First-principles data

compound  symmetry  system  experiment  functional  result
SnSiO4  Cmmm  -  -  r2SCAN  a-axis length 6.254 Å; length of lattice vector b 6.426 Å; c lattice constant 2.950 Å; calculated density 5.903 g cm⁻³; average nearest-neighbor distance 1.834 Å; shortest nearest-neighbor distance 1.753 Å
NiCoSi4  R-3m  -  -  PBE  a-axis length 3.802 Å; c lattice constant 37.40 Å
Zn2HgSeTe2  P3m1  -  -  PBEsol  a-axis length 4.286 Å; c lattice constant 10.61 Å
TiS3  P21/m  -  a = 4.948, b = 3.379, c = 8.748 Å (single crystal, single-crystal X-ray diffraction, on the paper's own axes), density = 3.25 g/cm³ (x-ray)  PBE+D3(BJ)  a-axis length 4.898 Å; length of lattice vector b 3.373 Å; c lattice constant 8.668 Å; calculated density 3.366 g cm⁻³; average nearest-neighbor distance 2.247 Å; cell angle beta (conventional cell) 97.14 °
Sn3ZnO4  -  sheet  -  PBEsol  a-axis length 4.010 Å; length of lattice vector b 7.279 Å; average nearest-neighbor distance 2.086 Å; out-of-plane distance between the outermost atoms 2.390 Å; Zn–neighbour distance averaged over the 4 closest atoms 1.997 Å
NaIn  Fd-3m  -  a = 7.29 Å (NaTl type, measured at 300 K, corrected to 10 K for thermal expansion), density = 4.7 g/cm³ (B32)  PBE  a-axis length 7.461 Å; calculated density 4.407 g cm⁻³; average nearest-neighbor distance 3.231 Å; shortest nearest-neighbor distance 3.231 Å
ThNi2B2C  I4/mmm  Cu substituting for Ni, 1 in 10  -  r2SCAN  a-axis length 3.686 Å; mean dopant–neighbour distance over the 4 closest atoms 2.168 Å; relative variation of the volume per atom 0.604 %
alpha-SnO  -  -  a = 3.796 Å (litharge type (B10)), density = 6.45 g/cm³ (tP4)  PBE+D3(BJ)  a-axis length 3.844 Å; c lattice constant 4.743 Å; calculated density 6.384 g cm⁻³; average nearest-neighbor distance 2.245 Å; mean interlayer d-spacing 4.742 Å
Be2MnCo  Fm-3m  Ni substituting for Co, 1 in 8  -  PBEsol  a-axis length 5.250 Å; mean dopant–neighbour distance over the 8 closest atoms 2.275 Å; relative variation of the volume per atom 0.201 %
Mn2IrGe  F-43m  Sb substituting for Ge, 25% Sb  -  PBEsol  a-axis length 5.917 Å; mean dopant–neighbour distance over the 8 closest atoms 2.624 Å; relative variation of the volume per atom 3.253 %
Ni6FeMn  P4/mmm  -  -  PBEsol  a-axis length 3.498 Å; c lattice constant 7.006 Å; calculated density 8.968 g cm⁻³; average nearest-neighbor distance 2.461 Å; Fe–neighbour distance averaged over the 12 closest atoms 2.462 Å
PdCo  -  (11-20) film, about 8 Å thick  -  PBEsol  a-axis length 4.186 Å; length of lattice vector b 4.595 Å; average nearest-neighbor distance 2.419 Å; out-of-plane distance between the outermost atoms 6.838 Å
Hf2Ti3NbN6  C2/m  C substituting for N (next to 3 Hf and 3 Ti), 16.7% C  -  r2SCAN  a-axis length 16.13 Å; length of lattice vector b 3.105 Å; c lattice constant 5.377 Å; mean dopant–neighbour distance over the 6 closest atoms 2.195 Å; relative variation of the volume per atom 1.080 %
β-Si3N4  P63/m  C substituting for N (site 2 of 2), 1 in 24  -  PBE  a-axis length 7.706 Å; c lattice constant 2.922 Å; mean dopant–neighbour distance over the 3 closest atoms 1.819 Å; relative variation of the volume per atom 0.954 %
Ti3NiCu2S8  R-3m  Cd atom occupying a Cu lattice site, 1 in 4  -  PBE  a-axis length 7.079 Å; c lattice constant 17.64 Å; mean dopant–neighbour distance over the 4 closest atoms 2.461 Å; relative variation of the volume per atom 3.406 %
Al5P4As  I-4  -  -  PBEsol  a-axis length 8.714 Å; c lattice constant 5.512 Å; calculated density 2.648 g cm⁻³; average nearest-neighbor distance 2.377 Å; shortest nearest-neighbor distance 2.369 Å
chalcopyrite-type NaPN2  -  -  a = 4.972, c = 6.976 Å (quoted from Landskron et al.)  PBEsol  a-axis length 4.967 Å; c lattice constant 7.012 Å; calculated density 3.148 g cm⁻³; average nearest-neighbor distance 1.833 Å; shortest nearest-neighbor distance 1.646 Å
Ni2Sc  Fd-3m  -  a = 6.926 Å (diffraction)  PBE  a-axis length 6.918 Å
NbTa2N3  R32  Hf atom occupying a Ta lattice site, 1 in 8  -  r2SCAN  a-axis length 5.114 Å; c lattice constant 8.649 Å; mean dopant–neighbour distance over the 6 closest atoms 2.260 Å; relative variation of the volume per atom 0.753 %
Sn2Pb5S4Se3  C2  -  -  PBEsol  a-axis length 7.280 Å; length of lattice vector b 29.42 Å; c lattice constant 4.198 Å
zinc-blende MgSe  -  Au atom occupying a Mg lattice site, 1 in 27  -  PBEsol  a-axis length 5.935 Å; mean dopant–neighbour distance over the 4 closest atoms 2.582 Å; relative variation of the volume per atom -0.087 %
Bi2FeAlO6  R3  Mg substituting for Al, 1 in 4  -  PBEsol  a-axis length 5.489 Å; c lattice constant 13.60 Å; mean dopant–neighbour distance over the 6 closest atoms 2.064 Å; relative variation of the volume per atom 0.873 %
ferroelectric orthorhombic HfO2  -  Zr atom occupying a Hf lattice site, 25% Zr  -  PBE  a-axis length 5.296 Å; length of lattice vector b 5.077 Å; c lattice constant 5.107 Å; mean dopant–neighbour distance over the 7 closest atoms 2.178 Å; relative variation of the volume per atom 0.442 %
KNbO3  P4mm  -  a = 3.997, c = 4.063 Å (tetragonal); KNbO3 (orthorhombic, Amm2): density = 4.621 g/cm³ (single crystal)  PBEsol  a-axis length 3.970 Å; c lattice constant 4.061 Å; calculated density 4.670 g cm⁻³; average nearest-neighbor distance 2.097 Å; Nb–neighbour distance averaged over the 6 closest atoms 2.004 Å
VNbSe2S2  P3m1  -  -  rev-vdW-DF2  a-axis length 3.340 Å; c lattice constant 12.03 Å
Nb2CAs MAX phase  P63/mmc  -  a = 3.322, c = 11.911 Å (293 K, powder XRD)  r2SCAN  a-axis length 3.342 Å; c lattice constant 11.88 Å
Sc4YN5  R-3m  O atom occupying a N lattice site (site 1 of 3), 1 in 15  -  PBEsol  a-axis length 3.213 Å; c lattice constant 39.39 Å; mean dopant–neighbour distance over the 6 closest atoms 2.339 Å; relative variation of the volume per atom -0.318 %
InScYN3  P3m1  Zr atom occupying an Y lattice site, 1 in 4  -  PBEsol  a-axis length 3.297 Å; c lattice constant 7.942 Å; mean dopant–neighbour distance over the 6 closest atoms 2.274 Å; relative variation of the volume per atom -1.597 %
Al4Cu3  C2/m  -  -  PBE  a-axis length 8.822 Å; length of lattice vector b 2.873 Å; c lattice constant 7.865 Å; calculated density 5.005 g cm⁻³; average nearest-neighbor distance 2.596 Å; cell angle beta (conventional cell) 96.42 °
TaMo  Cmmm  -  -  PBEsol  a-axis length 3.200 Å; length of lattice vector b 4.604 Å; c lattice constant 4.441 Å; calculated density 14.05 g cm⁻³; average nearest-neighbor distance 2.737 Å; shortest nearest-neighbor distance 2.737 Å
In2PSb  P-4m2  Si atom occupying a Sb lattice site, 1 in 8  -  PBEsol  a-axis length 4.351 Å; c lattice constant 6.185 Å; mean dopant–neighbour distance over the 4 closest atoms 2.560 Å; relative variation of the volume per atom -1.615 %
Co2Si  Pnma  -  a = 4.918, b = 3.738, c = 7.109 Å (diffraction, on the paper's own axes)  PBE  a-axis length 4.879 Å; length of lattice vector b 3.711 Å; c lattice constant 7.036 Å